GeCO4 in P2, #3, on the lattice of SiCO4
functional: DFT-PBE
calculated min. direct gap: 4.132 eV

TiTa2NbRu4 in Cmmm, at 4 GPa
functional: DFT-PBE
DOS within ~0.2 eV of E_F: 0.902 states/eV per atom

Mo4Ta2CN5 in P3m1, #156, -2% biaxial strain in the (0001) plane
functional: DFT-r2SCAN
DOS within ~0.4 eV of E_F: 0.360 states/eV per atom

Ba2SrF6 in P-3m1, #164
functional: DFT-PBEsol
static dielectric constant: 8

Bi3V5O14 in Cm, #8
functional: PBE+U
V/N: 16 Å³ per atom

rock-salt calcia
functional: PET-MAD-S 1.6 (machine-learned potential)
V/N: 14 Å³ per atom
experimental value: volume = 13.92 Å³/atom (298 K, diffraction)

Sr2Hg4CdAl in R-3m
functional: DFT-PBE
bulk modulus: 34 GPa

rock-salt germanium monoselenide
functional: DFT-PBE
bulk modulus: 58 GPa
experimental value: GeSe (Pnma): bulk modulus = 37.9 GPa

Sn2CdMgO6 in R3, #146, +1% biaxial strain in the (0001) plane
functional: DFT-PBEsol
lattice parameter a: 5.451 Å
unit cell dimension c: 14.30 Å
calculated density: 6.364 g/cm3
mean nearest-neighbour (NN) spacing: 2.081 Å
distance from magnesium to the closest atom in its first coordination shell: 2.094 Å
distance from Mg to its farthest first-shell neighbor: 2.207 Å

WSSe, sheet
functional: DFT (LDA)
remark: doubtful
ionisation energy: 6.1 eV

PdIrFe2 in P4/mmm, #123, -0.8% biaxial strain in the (001) plane
functional: RPBE
magnetic moment: 0.0 Bohr magnetons per atom

bcc cobalt metal
functional: DFT-PBE
magnetic moment: 1.8 Bohr magnetons per atom
experimental value: saturation moment per atom = 1.41 μB (bcc)

Nb2O5 in Pmmn, +2% uniaxial strain along [001], other dimensions held
functional: CHGNet 0.3.0 (machine-learned potential)
lowest ω_opt(Γ) (< 0 if imaginary): 33.97 1/cm

Ni2Zr in Fd-3m, #227, at 3 GPa
functional: DFT-PBEsol
DOS within ~0.2 eV of E_F: 1.017 states/eV per atom

NbTiSe3Te in P3m1, -0.75% biaxial strain in the (0001) plane
functional: DFT-r2SCAN
remark: doubtful: the average over energy may be far from the value at the Fermi level itself, and can even change the other way
DOS within ~0.2 eV of E_F: 0.771 states/eV per atom

AgCu3Br4 in P-43m, #215, +2% biaxial strain in the (001) plane, other dimensions held
functional: DFT-PBE
mean nearest-neighbour (NN) spacing: 2.559 Å
distance from silver to the closest atom in its first coordination shell: 2.742 Å
distance from Ag to its farthest first-shell neighbor: 2.742 Å

In2ZnSiO6 in R-3, #148
functional: DFT-PBE
V/N: 11 Å³ per atom

As4S3Se3, nanosheet
functional: PBE+D3
remark: doubtful
ionisation energy: 5.2 eV

W3MoSe4Te4 in Cm
functional: rSCAN
m_e*: 0.50 mₑ

CuPt-ordered Ga2PAs
functional: GFN1-xTB (tight binding)
V/N: 23 Å³ per atom

Rb5PBr2 in P4/mmm
functional: PBEsol+D3(BJ)
remark: doubtful: it includes the strain energy of another functional's geometry
E_f: -0.9 eV atom⁻¹

Al2In3As2Sb3 in R3m, #160
functional: DFT-PBE
lattice parameter a: 4.436 Å
unit cell dimension c: 54.67 Å
calculated density: 4.885 g/cm3
mean nearest-neighbour (NN) spacing: 2.683 Å

SnGeSe4 in P-3m1, +2.4% uniaxial strain along [0001]
functional: LDA (VWN)
DOS within ~0.2 eV of E_F: 0.270 states/eV per atom

Hf2ZrC3 in I4/mmm, on the lattice of Hf2TiC3
functional: DFT-r2SCAN
DOS within ~0.2 eV of E_F: 0.117 states/eV per atom